Calculated properties

Compound & Symmetry & Case & Functional & Remark & Result & observed \\
\hline
Sc7GaN8 & I4/mmm & - & SevenNet-l3i5+D3(BJ) (machine-learned potential) & - & volume 11 Å³/atom & - \\
NaTaN2 & I-42d & - & GGA-PBEsol & - & calculated band gap 2.7 eV & - \\
V3Mo3Au2 & R32 & on the lattice of V3Mo3Ni2 & GGA-PBEsol & without LO-TO splitting & top optical phonon 349 cm-1 & - \\
Ag2ZnSnSTe3 & Cm & - & HISS & - & calculated band gap 0.9 eV & - \\
L10 NiFe & - & ε_[100] = -1.5%, uniaxial & TPSS & - & density of states within about 0.2 eV of the Fermi level 0.604 states/eV per atom; spin polarisation near the Fermi level -38.77 %; largest spin moment on one atom 2.618 μB; energy relative to the unstrained cell 3.032 meV/atom; uniaxial stress, positive in tension -5.247 GPa & unstrained NiFe (alloy, Fm-3m): ordered moment 2.6 μB (for Fe, neutron diffuse scattering) \\
R-Nb2O5 & C2/m & ε_[010] = -2%, uniaxial & TM & - & volume 14 Å³/atom & unstrained Nb2O5 (C2/m): volume 14.64 Å³/atom (diffraction) \\
WRuIrRh & Pmmm & - & HSE & - & volume 14 Å³/atom & - \\
Al4Se3S3 & Cm & +1% uniaxial strain along [001] & r2SCAN+D3(BJ) & - & longest distance from S to its first shell of neighbours 2.373 Å; mean transverse strain -0.243 % & - \\